Calculated properties

When SbGa2Al3As6 [P3m1, trigonal] is calculated with r2SCAN meta-GGA, the ρ is 4.471 g/cc, the mean nearest-neighbour (NN) spacing is 2.479 angstrom, the a-axis length is 4.022 angstrom, the c-axis lattice parameter is 20.99 angstrom and the ⟨d⟩ from the Sb site to its 4 NNs is 2.819 angstrom.
When Mo3Ta4 [P6/mmm, hexagonal] is calculated with r2SCAN meta-GGA, the ρ is 13.77 g/cc, the mean nearest-neighbour (NN) spacing is 2.690 angstrom, the a-axis length is 5.140 angstrom, the c-axis lattice parameter is 5.332 angstrom and the ⟨d⟩ from the Mo site to its 4 NNs is 2.570 angstrom.
When W4MoTa3 [Cmmm, orthorhombic] is calculated with r2SCAN meta-GGA, the ρ is 17.28 g/cc, the mean nearest-neighbour (NN) spacing is 2.771 angstrom, the a-axis length is 6.418 angstrom, the lattice parameter b is 9.078 angstrom, the c-axis lattice parameter is 4.533 angstrom and the ⟨d⟩ from the Mo site to its 8 NNs is 2.771 angstrom.
We ran r²SCAN+D3(BJ) on GaAgP2Se2S4 [P1, triclinic] and found that its ρ is 4.052 g/cc, its mean nearest-neighbour (NN) spacing is 2.184 angstrom, its a-axis length is 6.144 angstrom, its lattice parameter b is 6.146 angstrom, its c-axis lattice parameter is 6.879 angstrom and its nearest-neighbor distance averaged over S atoms is 2.031 angstrom.
We ran r2SCAN meta-GGA on LaIn2BiS4 [P2/m] and found that its ρ is 5.265 g/cc, its mean nearest-neighbour (NN) spacing is 2.949 angstrom, its a-axis length is 7.227 angstrom, its lattice parameter b is 4.182 angstrom, its c-axis lattice parameter is 7.755 angstrom and its β (conventional cell) is 108.3 °.
When Bi2ZnSr2 [Cmc21, orthorhombic] is calculated with r2SCAN meta-GGA, the ρ is 6.421 g/cc, the mean nearest-neighbour (NN) spacing is 3.060 angstrom, the a-axis length is 4.775 angstrom, the lattice parameter b is 17.83 angstrom, the c-axis lattice parameter is 8.003 angstrom and the ⟨d⟩ from the Zn site to its 4 NNs is 2.901 angstrom.
We ran r2SCAN meta-GGA on RhZrSc4 [P4/mmm, tetragonal] and found that its ρ is 4.689 g/cc, its mean nearest-neighbour (NN) spacing is 2.975 angstrom, its a-axis length is 3.257 angstrom, its c-axis lattice parameter is 12.48 angstrom and its average distance from the Sc site to the atoms in its nearest-neighbour shell is 3.208 angstrom.
We ran HSE06+D3 on InScCl4Br2 [C2, monoclinic] and found that its ρ is 3.300 g/cc, its mean nearest-neighbour (NN) spacing is 2.537 angstrom, its a-axis length is 6.457 angstrom, its lattice parameter b is 11.54 angstrom, its c-axis lattice parameter is 6.536 angstrom and its β (conventional cell) is 107.6 °.
When PbCuSeTe [Amm2, orthorhombic] is calculated with rVV10, the ρ is 7.362 g/cc, the mean nearest-neighbour (NN) spacing is 2.677 angstrom, the a-axis length is 3.881 angstrom, the lattice parameter b is 3.850 angstrom, the c-axis lattice parameter is 14.41 angstrom and the ⟨d⟩ from the Cu site to its 5 NNs is 2.732 angstrom.
We ran DFT (PBEsol) on Hf2SiN [Immm] and found that its ρ is 11.12 g/cc, its mean nearest-neighbour (NN) spacing is 2.054 angstrom, its a-axis length is 3.244 angstrom, its lattice parameter b is 3.751 angstrom, its c-axis lattice parameter is 9.793 angstrom and its ⟨d⟩ from the Si site to its 2 NNs is 1.875 angstrom.
We ran r2SCAN meta-GGA on TiCa2O4 [Pbam, orthorhombic] and found that its ρ is 3.768 g/cc, its mean nearest-neighbour (NN) spacing is 2.066 angstrom, its a-axis length is 5.664 angstrom, its lattice parameter b is 9.486 angstrom, its c-axis lattice parameter is 3.150 angstrom and its ⟨d⟩ from the Ti site to its 6 NNs is 2.006 angstrom.
We ran HSE06 hybrid DFT on AlInAg2O2Se2 [P1, triclinic] and found that its ρ is 5.710 g/cc, its mean nearest-neighbour (NN) spacing is 2.139 angstrom, its a-axis length is 5.634 angstrom, its lattice parameter b is 5.698 angstrom, its c-axis lattice parameter is 6.065 angstrom and its ⟨d⟩ from the O site to its 4 NNs is 2.196 angstrom.
When RhRbSe2 [R-3m, rhombohedral] is calculated with r2SCAN meta-GGA, the ρ is 5.962 g/cc, the mean nearest-neighbour (NN) spacing is 2.745 angstrom, the a-axis length is 3.880 angstrom, the c-axis lattice parameter is 22.19 angstrom and the ⟨d⟩ from the Rb site to its 6 NNs is 3.357 angstrom.
We ran HSE06 hybrid DFT on Al2PbS4 [I422, tetragonal] and found that its ρ is 3.968 g/cc, its mean nearest-neighbour (NN) spacing is 2.386 angstrom, its a-axis length is 7.433 angstrom, its c-axis lattice parameter is 5.900 angstrom and its ⟨d⟩ from the Pb site to its 8 NNs is 3.150 angstrom. When Al2PbS4 (tetragonal) is measured, the density is 4.05 g/cm³ (X-ray density).
When GaCoCuSc [F-43m, cubic] is calculated with r2SCAN meta-GGA (remark: doubtful: a missing or small moment may come from starting with too little spin, or none), the ρ is 7.179 g/cc, the mean nearest-neighbour (NN) spacing is 2.612 angstrom, the a-axis length is 6.031 angstrom and the ⟨d⟩ from the Cu site to its 8 NNs is 2.612 angstrom.
When FeRbO6Cl [P312, trigonal] is calculated with HSE06 hybrid DFT, the ρ is 3.751 g/cc, the mean nearest-neighbour (NN) spacing is 1.807 angstrom, the a-axis length is 4.682 angstrom, the c-axis lattice parameter is 6.361 angstrom and the ⟨d⟩ from the Rb site to its 6 NNs is 2.853 angstrom.
We ran r2SCAN meta-GGA on ZnPt2ScLa [I-4m2, tetragonal] and found that its ρ is 10.19 g/cc, its mean nearest-neighbour (NN) spacing is 2.786 angstrom, its a-axis length is 4.092 angstrom, its c-axis lattice parameter is 12.44 angstrom and its ⟨d⟩ from the La site to its 16 NNs is 3.464 angstrom.
When ordered Mg0.4Hg0.6S [R-3m, rhombohedral] is calculated with r2SCAN meta-GGA, the ρ is 6.811 g/cc, the mean nearest-neighbour (NN) spacing is 2.685 angstrom, the a-axis length is 3.809 angstrom, the c-axis lattice parameter is 47.19 angstrom and the ⟨d⟩ from the Hg site to its 6 NNs is 2.749 angstrom.
We ran r2SCAN meta-GGA on Ti6O [P-31m, trigonal] and found that its ρ is 4.723 g/cc, its mean nearest-neighbour (NN) spacing is 2.088 angstrom, its a-axis length is 5.104 angstrom, its c-axis lattice parameter is 4.726 angstrom and its average distance from the Ti site to the atoms in its nearest-neighbour shell is 2.088 angstrom. Experimentally, Ti6O (P-31m) has a = 5.13, c = 4.74 Å (diffraction).
When Ga2La [I41/amd, tetragonal] is calculated with r2SCAN meta-GGA, the ρ is 6.472 g/cc, the mean nearest-neighbour (NN) spacing is 2.767 angstrom, the a-axis length is 4.366 angstrom, the c-axis lattice parameter is 14.99 angstrom and the ⟨d⟩ from the Ga site to its 3 NNs is 2.509 angstrom.
We ran r2SCAN meta-GGA on Ba2CdCaSe4 [P2/m] and found that its ρ is 5.107 g/cc, its mean nearest-neighbour (NN) spacing is 3.036 angstrom, its a-axis length is 7.619 angstrom, its lattice parameter b is 4.398 angstrom, its c-axis lattice parameter is 7.676 angstrom and its β (conventional cell) is 110.1 °.
When chalcopyrite AlAgS2 [I-42d, tetragonal] is calculated with r2SCAN meta-GGA, the ρ is 3.891 g/cc, the mean nearest-neighbour (NN) spacing is 2.336 angstrom, the a-axis length is 5.730 angstrom, the c-axis lattice parameter is 10.34 angstrom and the average distance between Al and its 4 nearest neighbours is 2.259 angstrom. When it is measured, the density is 3.94 g/cm³ (chalcopyrite) and a = 5.707, c = 10.28 Å (chalcopyrite, 298 K).
We ran r2SCAN meta-GGA on ZnSrBaO2Br2 [Cm, monoclinic] and found that its ρ is 4.854 g/cc, its mean nearest-neighbour (NN) spacing is 2.399 angstrom, its a-axis length is 11.66 angstrom, its lattice parameter b is 4.125 angstrom, its c-axis lattice parameter is 8.064 angstrom and its β (conventional cell) is 121.7 °.
We ran DFT (PBEsol) on Al2Cr7 [P-3m1, trigonal] and found that its ρ is 6.544 g/cc, its mean nearest-neighbour (NN) spacing is 2.343 angstrom, its a-axis length is 4.080 angstrom, its c-axis lattice parameter is 7.358 angstrom and its average distance from the Cr site to the atoms in its nearest-neighbour shell is 2.540 angstrom.